DFT results

Q: What does MACE-MPA-0+D3(BJ) (machine-learned potential) give for LiCuBi2O2S2 (P-4m2)?
A: The mean atomic volume is 15.8 Å³/atom.

Q: What does PBEsol give for orthorhombic NbPdSi (Pnma) (-2.4% biaxial strain in the (010) plane)?
A: The mean atomic volume is 14.5 Å³/atom.

Q: What does PBEsol give for rhombohedral ordered In0.8Al0.2As0.2Sb0.8 (R3m)?
A: The mean atomic volume is 32.2 Å³/atom.

Task: estimate the HSE06+D3 result for CdI2-type S2Si (P-3m1) (at 4 GPa).
Answer: mean atomic volume 16.5 Å³/atom
Measurements on S2Si (I-42d) at ambient pressure find a volume of 21.34 Å³/atom (diffraction).

Task: estimate the PBEsol result for orthorhombic C2NbW (Pmm2) (+1% uniaxial strain along [100]).
Answer: mean atomic volume 10.8 Å³/atom

Q: What does PBEsol give for tetragonal InPbPt (P4/nmm)?
A: The mean atomic volume is 23.4 Å³/atom.

Task: estimate the PBEsol result for monoclinic ordered NbPdSi0.75Ge0.25 (Pm).
Answer: mean atomic volume 15.0 Å³/atom

Q: What does rev-vdW-DF2 give for trigonal GeSb4Se7 (P-3m1) (+1.5% uniaxial strain along [1-100])?
A: The mean atomic volume is 26.4 Å³/atom.